{"formula": "ordered Cd₀.₂Zn₀.₈S₀.₈Se₀.₂", "sg": "I-4m2, No. 119", "case": "(100) facet, film thickness 7.8 Å", "xc": "r2SCAN", "ionization potential [eV]": 6.11}
{"formula": "zirconium pyrophosphate", "sg": "Pnnm, No. 58", "case": "(001) facet, film thickness 5.4 Å", "xc": "LDA", "remark": "doubtful: it includes the strain energy of another functional's geometry", "surface energy σ [J/m^2]": 1.08}
{"formula": "Tl₂MnCl₂Br₄", "sg": "I4/mmm, No. 139", "case": "(101) facet, film thickness 5.7 Å", "xc": "r2SCAN", "net magnetization [μB/atom]": 0.33}
{"formula": "ordered MgAs₀.₅P₃.₅", "sg": "P1, No. 1", "xc": "PBEsol", "remark": "doubtful: the gap is so narrow that the bands may be inverted", "electron effective mass m* [m_0]": 0.37}
{"formula": "Mg2Sc2Zr", "case": "(001) film, about 11 Å thick (on the ordered crystal's own axes), with Li for the outermost Mg", "xc": "PBEsol", "E_vac − E_F [eV]": 2.87}
{"formula": "K₂AuI₃Br₂", "sg": "P-1, No. 2", "xc": "PBEsol", "mixing energy relative to K₂AuI₅ and K₂AuBr₅ in the C2/m structure [meV/atom]": 0.123}
{"formula": "Hf₃V₃Nb₂Co₄", "sg": "I4/mmm, No. 139", "xc": "PBEsol", "mass per unit volume [g cm⁻³]": 10.49, "mean nearest-neighbour (NN) spacing [Å]": 2.629, "cell parameter a [Å]": 4.378, "unit cell dimension c [Å]": 18.32, "average distance d_avg from V to the 14 nearest atoms [Å]": 2.848, "average distance d_avg from Hf to the 14 nearest atoms [Å]": 2.850}
{"formula": "NiSnSb", "sg": "R-3m, No. 166", "xc": "MACE-MPA-0 (machine-learned potential)", "single-crystal elastic constant C44 [GPa]": 34.81, "Poisson's ratio (Voigt–Reuss–Hill average)": 0.408}
{"formula": "ordered SrCaSi₀.₅Ge₀.₅", "sg": "Imma, No. 74", "xc": "optPBE-vdW", "electron effective mass m* [m_0]": 0.36}
{"formula": "ordered Hf₀.₅Ti₁.₅VTa₂C₅", "sg": "Pm, No. 6", "xc": "HSE06", "E_form [eV per atom]": -0.80}
{"formula": "NbIrCuAl", "sg": "F-43m, No. 216", "xc": "HLE17", "remark": "doubtful: the gap is so narrow that the bands may be inverted", "m_h* (harmonic average over directions) [m_0]": 0.982}
{"formula": "HfZrSnS₆", "sg": "R3, No. 146", "xc": "r2SCAN+D3(BJ)+SOC", "mean atomic volume [Å³ per atom]": 22.9}
{"formula": "Hf3Co2Ni2Si5", "sg": "Pmm2", "xc": "r2SCAN+rVV10", "DOS near E_F (about ±0.4 eV) [states/eV per atom]": 0.542}
{"formula": "Zr₆PdSe₂", "sg": "P-62m, No. 189", "case": "(10-10) facet, film thickness 12.9 Å", "xc": "HSE06", "remark": "doubtful: it includes the strain energy of another functional's geometry", "surface energy σ [J/m^2]": 1.33}
{"formula": "MoSi7C8", "sg": "P3m1", "case": "B substituting for C (site 2 of 8), 4.17% B", "xc": "HSE06", "DOS near E_F (about ±0.4 eV) [states/eV per atom]": 0.107}
{"formula": "wurtzite zinc sulphide", "xc": "r2SCAN", "mean atomic volume [Å³ per atom]": 19.6, "measured": "volume = 19.81 Å³/atom (diffraction)"}